manganese (Im-3m, cubic)
functional: PBE
remark: not the ground state; doubtful
K_0: 247 GPa
observed: Mn (α, I-43m): bulk modulus 120 GPa

V2MoNiSi2 (R3m, rhombohedral)
functional: PET-OMat-S (machine-learned potential)
shear modulus (VRH average): 34.12 GPa
aggregate Young's modulus Y (VRH): 95.56 GPa
C11: 212.2 GPa
C12: 158.4 GPa
C13: 102.5 GPa
C33: 288.9 GPa

GeSn6C (Pm, monoclinic)
functional: MACE-MPA-0 (machine-learned potential)
ΔH_f: 0.33 eV/atom

Li3Au (Fm-3m, cubic)
functional: PBEsol
remark: doubtful
lattice constant a: 6.211 Å
mean distance to the closest neighbouring atom: 2.689 Å
observed: a = 6.302 Å (Fe3Al type (D0_3))

SiPCl (P1, triclinic), -0.8% uniaxial strain along [001]
functional: GLLB-SC
remark: doubtful
electron band mass: 1.01 m₀

Hf2ZrSe3Te3 (P3m1, trigonal), +1% biaxial strain in the (0001) plane, other dimensions held
functional: LDA+SOC
electronic density of states near the Fermi level (within about 0.2 eV): 0.245 states/eV per atom

WMoS2Se2 (Pm, monoclinic)
functional: HSE06
calculated minimum direct band gap: 1.985 eV
observed: WMoS2Se2 (alloy, P63/mmc): optical gap 1.74 eV (nanostructure, UV-Vis absorbance)

BaPbSn2O6 (P4/mmm, tetragonal)
functional: MACE-MPA-0 (machine-learned potential)
lowest zone-centre optic mode frequency (negative when imaginary): -93.56 cm⁻¹

AgCuMn2As2 (P-4m2)
functional: PBEsol
lattice constant a: 3.653 Å
c: 6.693 Å
ρ: 8.016 g/cm3
mean distance to the closest neighbouring atom: 2.480 Å

protactinium oxytribromide (C2/m, monoclinic), +3.6% shear strain between [100] and [010]
functional: LAK
calculated energy band gap: 2.14 eV

CdHgZn2S4 (P3m1), P3m1 order with 30% unlike pairs
functional: SevenNet-l3i5 (machine-learned potential)
average volume per atom: 23.4 Å³/atom

ordered Ga0.5Al1.5O3 (R3, rhombohedral), +2.4% biaxial strain in the (0001) plane, other dimensions held
functional: HSE06@PBE
calculated minimum direct band gap: 5.635 eV
observed: Ga0.5Al1.5O3 (alloy, R-3c): band gap 7.88 eV (film, XPS energy-loss onset)

ordered Hf0.5Zr0.5O2 (P-4m2, tetragonal), -1.5% biaxial strain in the (001) plane, other dimensions held
functional: PBE
remark: without LO-TO splitting
maximum zone-center phonon frequency (no LO-TO splitting): 673 cm⁻¹

Ba2InVO6 (P4/mmm)
functional: r²SCAN+rVV10
electronic density of states near the Fermi level (within about 0.2 eV): 0.076 states/eV per atom

HfZr2NbO8 (Pmm2, orthorhombic), -3% uniaxial strain along [100]
functional: PET-MAD-S 1.6 (machine-learned potential)
total energy per atom referenced to zero strain: 8.882 meV atom⁻¹
stress along the uniaxial loading direction (positive for tension): -8.607 GPa

titanium orthosilicate (F-43m, cubic)
functional: PBEsol
calculated energy band gap: 4.00 eV

TaSbO5 (I4mm, tetragonal)
functional: PBE
calculated energy band gap: 1.92 eV

BiSbSeTe2 (Cm, monoclinic)
functional: r²SCAN0
remark: doubtful: it includes the strain energy of another functional's geometry
energy relative to the ordered P21/m structure: -1.235 meV atom⁻¹

ZrCu (Pm-3m), -0.75% biaxial strain in the (001) plane
functional: PBE+SOC
electronic density of states near the Fermi level (within about 0.2 eV): 1.390 states/eV per atom
avg. Fermi velocity v_F: 2.950 10⁵ m/s

Ta2Si3C2Ge3 (R3m, rhombohedral)
functional: PBE
electronic density of states near the Fermi level (within about 0.2 eV): 0.508 states/eV per atom

BiRuO3 (R3c, rhombohedral), +2% biaxial strain in the (11-20) plane, other dimensions held
functional: PBEsol
electronic density of states near the Fermi level (within about 0.2 eV): 0.688 states/eV per atom
total energy per atom referenced to zero strain: 9.957 meV atom⁻¹
mean in-plane stress (negative in compression): 6.620 GPa

γ-germanium nitride (Fd-3m, cubic), +3% uniaxial strain along [001]
functional: PBEsol
average volume per atom: 10.1 Å³/atom

ordered Zr0.5Ti0.5Ge (Pmn21, orthorhombic)
functional: r2SCAN
calculated energy band gap: 0.00 eV

selenium (P3121, trigonal), -1.5% biaxial strain in the (0001) plane
functional: PBE+D3(BJ)
remark: without LO-TO splitting
maximum zone-center phonon frequency (no LO-TO splitting): 200 cm⁻¹
observed: unstrained Se (trigonal, P3121): highest zone-centre phonon 29.5 meV (A1 mode, Raman)